Simulation summary

compound	symmetry	system	method	result	measured
Zr2PdGe	P21/m	-	r2SCAN+rVV10	net magnetization 0.0 μ_B/atom	-
PbMg8Hg3Se12	P1	(110) surface	r2SCAN	surface energy σ 0.5 J/m²	-
S3SiTl2	P-1, triclinic	(011) facet	r2SCAN+rVV10	surface energy σ 0.2 J/m²	-
CaFe3O12Si4	C2, monoclinic	-	r2SCAN+U	largest atomic magnetic moment 3.51 μB; magnetisation μ0M 0.00 T; lowest energy among non-FM spin configurations, referenced to FM -1 meV per magnetic atom	-
AsAu3S4	I-42m, tetragonal	-	HSE06	calculated E_gap 0.0 eV	-
Pd5Cd2Tl	I4/mmm	compare: mixture	PBEsol	volume calculated with the PBEsol functional 16.29 Å³ per atom; E_f (PBEsol) -0.328 eV atom⁻¹	-
Hf4MoN4	I4/m, tetragonal	-	r2SCAN+rVV10	incompressibility 263 GPa	-
CaCuIn2	Cmcm, orthorhombic	-	PBEsol	shear modulus of elasticity 36 GPa; Young's modulus 91 GPa	-
CsLaTe2	R-3m	-	r2SCAN+rVV10	theoretical density 5.10 g/cm^3; energy relative to the most stable decomposition products -110 meV atom⁻¹; E_coh 4.26 eV atom⁻¹	-
Mo2NaO8Rb3	P-3m1, trigonal	-	HSE06	calculated minimum direct band gap 6.11 eV	optical gap 4.84 eV (UV-vis-NIR diffuse reflectance edge)
Hf3Zr2N4	C2/m	dilute W solute	r2SCAN	solution energy of W relative to its pure element 2.40 eV; ΔH_sol(W) at saturation 2.55 eV; volume change per W solute atom -5.3 Å³	-
AlCuGeSe4	I-4, tetragonal	-	HSE06	E_form -0.6 eV atom⁻¹	-
Ba8O24Ta7	P3m1, trigonal	-	r2SCAN	theoretical density 8.10 g/cm^3; energy relative to the most stable decomposition products 46 meV atom⁻¹; E_coh 6.81 eV atom⁻¹; electronic density of states at the Fermi level N(EF) 0.12 per eV per atom	-
Ca2InO6Os	P21/c, monoclinic	-	r2SCAN	incompressibility 166 GPa	-
GeN3Ti4	P63/mmc, hexagonal	(10-10) facet, slab: large	r2SCAN	r²SCAN ΔE_ads(H) -0.07 eV; r²SCAN ΔE_ads(N) -1.01 eV; r²SCAN adsorption energy difference ΔE_H* − ΔE_N* 0.939 eV	-
Co5Fe6Mn	Cmmm, orthorhombic	He_{i} defect	r2SCAN	binding energy of an extra helium atom to the host lattice -4.63 eV; partial atomic volume of a single added He atom 7.0 Å³; change in total magnetic moment of the cell on adding one He atom 0.11 μB	-
V6RuGa	Pm-3	-	r2SCAN	E_form -0.3 eV atom⁻¹	-
L12 NbRu3	-	(111) facet	r2SCAN	E_ads of H2O (r2SCAN) -0.71 eV; E_ads of NH3 (r2SCAN) -1.02 eV; E_ads(H2O) − E_ads(NH3) (r2SCAN) 0.31 eV	-
LiTl7Ti8W8O40F8	Cm	-	r2SCANh	calculated band gap with SOC 4.14 eV; theoretical density 6.27 g/cm^3; energy relative to the most stable decomposition products 37 meV atom⁻¹	-
C3CrY3	Cmcm, orthorhombic	-	r2SCAN+rVV10	net magnetization 0.1 μ_B/atom	-
B16Ca7O48SbZr8	P-1, triclinic	(111) facet	r2SCAN	surface energy σ 0.7 J/m²	-
Al4Co	Cmmm, orthorhombic	-	r2SCAN	incompressibility 118 GPa	-
AlCr4	I4/m, tetragonal	(121) facet, slab: large	RPBE	H adsorption energy (RPBE) -0.80 eV; OH adsorption energy (RPBE) -1.313 eV; RPBE adsorption energy difference ΔE_H − ΔE_OH 0.51 eV	-
CHg2	Pn-3m, cubic	-	r2SCAN+rVV10	net magnetization 0.0 μ_B/atom	-
BaLi2SnTe4	I-42m, tetragonal	-	r2SCAN+rVV10	E_form -1.1 eV atom⁻¹	-
C2Mo3	R-3c, rhombohedral	Ne_{i} defect	r2SCAN	partial atomic volume of a single added Ne atom 9.7 Å³; change in total magnetic moment of the cell on adding one Ne atom 0.00 μB	-
SSeSi	P21/c, monoclinic	-	HSE06	calculated minimum direct band gap 3.77 eV	-
Ba3O	Cmme	(010) surface	r2SCAN	surface energy σ 0.3 J/m²	-
K2NiF4-type calcium orthogermanate	-	Ga_{Ge} defect	the study of a defect (r2SCAN, against HSE06's band edges, with one trapped carrier's self-interaction removed)	E_form (mid-gap Fermi level, growth conditions favoring the defect) -0.64 eV	-
BaCuS3Sc	Cmcm, orthorhombic	-	the study of doping limits (r2SCAN, against HSE06's band edges)	n-type doping limit below the conduction band minimum 0.21 eV; p-type pinning level E_pin − E_VBM -0.57 eV; doping limit (lesser of n-type and p-type) -0.57 eV	-
HgTe2Y3	P-3m1, trigonal	-	r2SCAN+rVV10	theoretical density 6.98 g/cm^3; energy relative to the most stable decomposition products 29 meV atom⁻¹; E_coh 4.37 eV atom⁻¹; electronic density of states at the Fermi level N(EF) 0.40 per eV per atom	-
BiCaLaO6Sr	Pc, monoclinic	-	HSE06	calculated minimum direct band gap 4.16 eV	-